Computed values

* AcLaTl2Te2Se2 (space group P2/m): DFT-PBEsol hole mass (harmonic mean over directions) 0.250 m_e, shear modulus (Hill average) 18.05 GPa, Young's modulus (Hill average) 45.86 GPa, highest zone-centre vibration of the computed cell 136.8 cm⁻¹, energy of mixing from AcLaTl2Se4 and AcLaTl2Te4 in the P2/m structure 31.18 meV/atom, Poisson's ratio (Hill average) 0.271
* pyrochlore Sc2Si2O7 (space group Fd-3m): DFT-PBEsol hole mass (harmonic mean over directions) 1.370 m_e, shear modulus (Hill average) 159.9 GPa, Young's modulus (Hill average) 397.1 GPa, elastic constant C11 511.0 GPa, elastic constant C12 129.1 GPa, elastic constant C44 142.0 GPa [experiment: Sc2Si2O7 (beta (type C), C2/m): Young's modulus 229 GPa (ceramic, 300 K, nanoindentation)]
* triclinic As1 Fe4 P3 Se4 (space group P1): DFT-HSE06 (remark: doubtful) hole mass (harmonic mean over directions) 1.507 m_e
* trigonal Cl6 Cs1 Hg1 In1 (space group P312): DFT-PBEsol (remark: doubtful) hole mass (harmonic mean over directions) 4.249 m_e
* monoclinic K1 S4 Sn2 (space group Cm): DFT-PBEsol hole mass (harmonic mean over directions) 2.457 m_e
* cubic Ba1 I1 Na1 O6 Sr1 (space group F-43m): LDA (VWN) hole mass (harmonic mean over directions) 1.120 m_e
* tetragonal K1 Te4 Y1 (space group P4/nbm): DFT-r2SCAN hole mass (harmonic mean over directions) 0.371 m_e, shear modulus (Hill average) 17.95 GPa, Young's modulus (Hill average) 44.54 GPa, elastic constant C11 63.95 GPa, elastic constant C12 39.72 GPa, elastic constant C13 10.03 GPa
* rhombohedral Nb2 O8 Pb3 (space group R-3m): DFT-r2SCAN hole mass (harmonic mean over directions) 0.922 m_e